compound; space group; theory; result; lab value
Cs2ZrF6; Fm-3m; r2SCAN0; "theoretical min. direct gap 10.85 eV; crystallographic density Dx 3.98 g/cc; formation energy with respect to competing phases 36 meV atom⁻¹"; -
K3H(BH4)2; P-3m1; HSE06; theoretical min. direct gap 4.96 eV; -
PbGeO4; Cmmm; HSE06; theoretical min. direct gap 1.03 eV; -
thortveitite-type In2Ge2O7; -; HSE06; theoretical min. direct gap 3.86 eV; band gap = 4.43 eV
orthorhombic perovskite ScCrO3; -; HSE06; theoretical min. direct gap 4.33 eV; -
PtRuF6; R-3; r²SCAN; theoretical min. direct gap 0.54 eV; -
RbPdAuCl4; P21/m; r²SCAN; theoretical min. direct gap 1.84 eV; -
RbMgCoF6; Imma; r²SCAN; theoretical min. direct gap 1.74 eV; -
olivine Mn2GeO4; -; r2SCAN+U; theoretical min. direct gap 1.88 eV; -
SrPbZr2S6; Pmc21; HSE06; theoretical min. direct gap 1.87 eV; -
Na3CuFe2O6; C2/m; r2SCAN+U; theoretical min. direct gap 1.05 eV; -
Ba4Sb2IBr; R-3m; HSE06; theoretical min. direct gap 1.59 eV; -
CdNi(CN)4; I4/mmm; r²SCAN; theoretical min. direct gap 2.20 eV; -
elpasolite Rb2NaYF6; -; HSE06; theoretical min. direct gap 8.86 eV; -
Cs3Au(CN)2; P-3m1; HSE06; theoretical min. direct gap 3.84 eV; -
LuAuS2; R-3m; HSE06; theoretical min. direct gap 3.59 eV; -
AgYTe2; R-3m; HSE06; "theoretical min. direct gap 2.54 eV; crystallographic density Dx 6.41 g/cc; formation energy with respect to competing phases 66 meV atom⁻¹"; AgYTe2 (trigonal, CuScS2 type, P3m1): density = 6.6 g/cm³ (X-ray)
Ag2InAlSe4; P2221; HSE06; theoretical min. direct gap 1.57 eV; -
KIF6; Fm-3m; PBE0; "theoretical min. direct gap 6.28 eV; crystallographic density Dx 2.30 g/cc"; -
trirutile MgTa2O6; -; HSE06; theoretical min. direct gap 4.48 eV; band gap = 4.28 eV (absorption edge in optical transmission)
BeB2C2; P-4m2; PBE; theoretical min. direct gap 2.24 eV; -
SbAsO4; P21/m; HSE06; "theoretical min. direct gap 5.03 eV; crystallographic density Dx 4.43 g/cc; formation energy with respect to competing phases -2 meV atom⁻¹"; -
VN2Cl2; Immm; r2SCAN+rVV10; theoretical min. direct gap 1.22 eV; -
Ga2(BO3)F3; P31c; HSE06; theoretical min. direct gap 6.51 eV; -
PdPtBr4; P42/m; HSE06; theoretical min. direct gap 2.04 eV; -
Fe3Mo(SO4)6; R3; r²SCAN; theoretical min. direct gap 0.23 eV; -
NaBeAs; P63/mmc; HSEsol; "theoretical min. direct gap 2.12 eV; crystallographic density Dx 3.22 g/cc; formation energy with respect to competing phases -109 meV atom⁻¹"; density = 3.16 g/cm³ (Ni2In type, directly measured density)
IrPTe; P213; HSE06; theoretical min. direct gap 2.23 eV; -
NaLuO2; R3m; HSE06; "theoretical min. direct gap 5.13 eV; crystallographic density Dx 7.15 g/cc; formation energy with respect to competing phases 25 meV atom⁻¹"; -
SiB3O6; C2; PBE; theoretical min. direct gap 4.60 eV; -
TlInS2; Cm; r2SCANh; "theoretical min. direct gap 2.91 eV; crystallographic density Dx 5.62 g/cc; formation energy with respect to competing phases 7 meV atom⁻¹"; TlInS2 (layered, C2/c): smallest direct gap = 2.58 eV (10 K, absorption and reflection spectroscopy)
SrZrO3; Imma; HSE06; "theoretical min. direct gap 5.31 eV; crystallographic density Dx 5.45 g/cc"; SrZrO3 (Pnma): density = 5.48 g/cm³